First-principles data

Crystal  Space group  Case  Functional  Remark  Result  experiment
IrCuAl2  P4/mmm  8 GPa  LAK  -  DOS near EF (about ±0.2 eV) 0.244 states/eV per atom; average Fermi velocity 7.057 10⁵ m/s  -
Na2ReSe4  P-62m  -  AM05  -  DOS near EF (about ±0.4 eV) 0.619 states/eV per atom  -
rock-salt germanium monoselenide  -  -  PW91  -  cell volume per atom 23 Å³/atom  GeSe (Pnma): volume 22.57 Å³/atom (diffraction)
ScAu2FeO4  C2/m  -  DFT-PBE  -  cell volume per atom 13 Å³/atom  -
Cd4SbB3O10  Cm  (010) in-plane biaxial strain of -3%  HSE06@PBE  -  calculated energy band gap 2.8 eV  -
stolzite (lead(II) tungstate)  -  6 GPa  HSE06@PBE  -  calculated energy band gap 4.2 eV  PbWO4 (I41/a) at ambient pressure: optical gap 4.2 eV (room-temperature reflectance maximum)
BNbSi2  R3m  at 8 GPa  DFT-PBEsol  -  DOS near EF (about ±0.2 eV) 0.426 states/eV per atom; average Fermi velocity 5.207 10⁵ m/s  -
Fe3CoMnNi  P4mm  -  MACE-MPA-0 (machine-learned potential)  -  cell volume per atom 11 Å³/atom  -
SbVSe4  -  2D sheet, -0.8% in-plane uniaxial strain perpendicular to the shortest lattice vector  DFT-PBE  doubtful  electron spin polarization in an energy window around EF 39.96 %  -
ordered NaCl0.6Br0.4  Immm  -  DFT-PBEsol  -  effective mass of electrons 0.35 mₑ  -
Mg3Zn3S5Se  P3m1  -2.25% uniaxial deformation along [11-20], cell otherwise fixed  LAK  -  effective mass of electrons 0.26 mₑ  -
Ti4AlSiC2  Pm  at 5 GPa  SevenNet-0 (machine-learned potential)  -  cell volume per atom 13 Å³/atom  -
rutile nickel difluoride  -  (001) in-plane biaxial strain of +1.2%  DFT-PBEsol  -  maximum local spin moment 1.615 μ_B; energy difference ΔE with respect to the unstrained lattice 1.358 meV atom⁻¹; mean in-plane stress (negative in compression) 1.990 GPa  unstrained NiF2 (tetragonal, P42/mnm): ordered moment 2 μB (for Ni, 23 K)
ordered W0.5Mo0.5S2  Pm  -  r2SCAN+rVV10  -  DOS near EF (about ±0.4 eV) 0.282 states/eV per atom  -
CuSe2NbO7  Cmcm  -  DFT (LDA)  -  reciprocal of the direction-averaged inverse hole effective mass 2.415 mₑ  -
Be2Ta  Fd-3m  12 GPa  DFT-PBE  -  DOS near EF (about ±0.2 eV) 0.626 states/eV per atom  -
CoPd  R-3m  -  DFT-PBE  -  cell volume per atom 13 Å³/atom  -
PbSi2C2Sn  P3m1  (0001) in-plane biaxial strain of -0.75%  rev-vdW-DF2  -  relative change in the (0001) interplanar spacing 0.105 %  -
PbZnSe2  P63mc  -  r2SCAN+rVV10  -  calculated minimum direct band gap 1.577 eV  -
CuTe2Cl  -  2D sheet, under an in-plane biaxial strain of +3.6%  HSE06+D3(BJ)  -  IP 6.0 eV  -
cubic perovskite calcium zirconium oxide  -  optimized from Pm-3m input geometry  PW91  doubtful: it includes the strain energy of another functional's geometry  formation energy from the elements -3.2 eV atom⁻¹  CaZrO3 (Pnma): formation enthalpy -1765.2 kJ/mol (298 K)
Zn4S2SeTe  P1  -  HSE03  -  calculated energy band gap 1.7 eV  -
W2MoN3  P-6m2  -1% uniaxial deformation along [1-100]  DFT-PBEsol  -  cell volume per atom 10 Å³/atom  -
SnGe2C  P-6m2  -  DFT-PBE  -  lowest zone-center optical phonon frequency (negative if imaginary) 45.79 1/cm  -
boron nitride (BN)  P-6m2  -  optB88-vdW  -  cell volume per atom 9 Å³/atom  BN (F-43m): volume 5.91 Å³/atom (diffraction)
HfZrTiO6  Imm2  -  DFT-HSE06  -  calculated energy band gap 3.2 eV  -
B2 NiMn  Pm-3m  -  PET-OMat-S (machine-learned potential)  -  cell volume per atom 12 Å³/atom  volume 13.23 Å³/atom (diffraction)
Sn3Bi2  Pn-3m  2 GPa  PET-MAD-S 1.6 (machine-learned potential)  -  cell volume per atom 36 Å³/atom  -
Fe2VAs3  Pm  -  DFT-PBE  -  magnetic moment 0.1 μB/atom  -
ordered Ge0.1875Si0.8125  Cm  (001) in-plane biaxial strain of -0.8%  DFT-PBE  -  reciprocal of the direction-averaged inverse hole effective mass 0.197 mₑ; energy difference ΔE with respect to the unstrained lattice 1.519 meV atom⁻¹; mean in-plane stress (negative in compression) -1.440 GPa  -
PrBiSe2Cl2  P4mm  -  PBE+D3(BJ)  -  formation energy from the elements -1.4 eV atom⁻¹  -
SnGeSi2O8  Cmm2  +3.6% uniaxial deformation along [100], cell otherwise fixed  HSE06@PBE  -  calculated minimum direct band gap 3.942 eV  -